First-principles data

r²SCAN gives Ir$_{2}$Si$_{3}$ (P6$_{3}$/mmc) a bulk elastic modulus of 210 GPa.
PBEsol predicts that Zr$_{4}$MoC$_{5}$ (R-3m) has a bulk elastic modulus of 259 GPa.
r²SCAN gives Sc3In5 (Cmmm) a bulk elastic modulus of 70 GPa.
In the lab, RbVO3 (Pbcm) shows a bulk modulus of 42.9 GPa (single crystal, isothermal, linear P-V fit, single-crystal XRD). r²SCAN gives rubidium metavanadate (Pbcm) a bulk elastic modulus of 29 GPa.
r²SCAN+U predicts that CuNi$_{8}$Rh$_{15}$O$_{32}$ (Cm) has a bulk elastic modulus of 192 GPa.
r²SCAN predicts that SrMg$_{3}$O$_{4}$ (Pm-3m) has a bulk elastic modulus of 132 GPa.
r²SCAN predicts that HfZr$_{3}$N (Pmn2$_{1}$) has a bulk elastic modulus of 126 GPa.
r²SCAN predicts that Co5SiB2 (I4/mcm) has a bulk elastic modulus of 247 GPa.
r²SCAN predicts that rutile WO2 (P42/mnm) has a bulk elastic modulus of 316 GPa.
r²SCAN+rVV10 predicts that Cu$_{7}$Zn$_{4}$Ge (P-1) has a bulk elastic modulus of 142 GPa.
r²SCAN predicts that ScMg$_{2}$Cu (I4/mmm) has a bulk elastic modulus of 57 GPa.
Experimentally, CaNiSi2O6 (C2/c) has a bulk modulus of 124 GPa (single crystal, single-crystal X-ray P-V data to 7.76 GPa). r²SCAN predicts that CaNiSi$_{2}$O$_{6}$ (C2/c) has a bulk elastic modulus of 126 GPa.
r²SCAN gives SrLaZnRuO$_{6}$ (P2$_{1}$) a bulk elastic modulus of 156 GPa.
r²SCAN gives MnZr$_{24}$W$_{7}$N$_{48}$ (Cm) a bulk elastic modulus of 187 GPa.
r²SCAN+rVV10 predicts that Ba$_{2}$SiTe$_{4}$ (P2$_{1}$/m) has a bulk elastic modulus of 26 GPa.
r²SCAN+rVV10 gives CsPrMnTe3 (Cmcm) a bulk elastic modulus of 20 GPa.
r²SCAN gives Zr$_{5}$O$_{2}$N$_{5}$ (C2/m) a bulk elastic modulus of 239 GPa.
r²SCAN+rVV10 gives Pb$_{9}$TiO$_{11}$ (P4) a bulk elastic modulus of 34 GPa.
r²SCAN predicts that tetragonal NdCo₉Si₄ (#140) has a bulk elastic modulus of 196 GPa.
r²SCAN+U+rVV10 gives Ni2Mn3O8 (Pmn21) a bulk elastic modulus of 176 GPa.
r²SCAN predicts that Sc$_{4}$Te$_{5}$ (C2/m) has a bulk elastic modulus of 48 GPa.
r²SCAN predicts that RuRh$_{5}$ (Cmmm) has a bulk elastic modulus of 291 GPa.
r²SCAN gives HfZr$_{4}$O (C2/c) a bulk elastic modulus of 124 GPa.
r²SCAN predicts that Ti$_{4}$AlCO$_{2}$ (P6$_{3}$/mmc) has a bulk elastic modulus of 193 GPa.
r²SCAN+rVV10 gives TlPt$_{2}$Se$_{3}$ (P-3m1) a bulk elastic modulus of 42 GPa.
r²SCAN+rVV10 predicts that Li2SrI4 (Cmmm) has a bulk elastic modulus of 18 GPa.
r²SCAN+rVV10 gives K$_{2}$Pb$_{2}$Te$_{3}$ (I2$_{1}$3) a bulk elastic modulus of 17 GPa.
r²SCAN predicts that Cs$_{2}$HgTe (Fm-3m) has a bulk elastic modulus of 13 GPa.
r²SCAN predicts that HfV$_{2}$Ga$_{4}$ (I4/mmm) has a bulk elastic modulus of 129 GPa.
r²SCAN gives GdMg (P4/mmm) a bulk elastic modulus of 41 GPa.
r²SCAN gives ZrVO$_{4}$ (P2/c) a bulk elastic modulus of 236 GPa.
r²SCAN+U predicts that Li$_{4}$NiFe$_{3}$(PO$_{4}$)$_{4}$ (Pm) has a bulk elastic modulus of 102 GPa.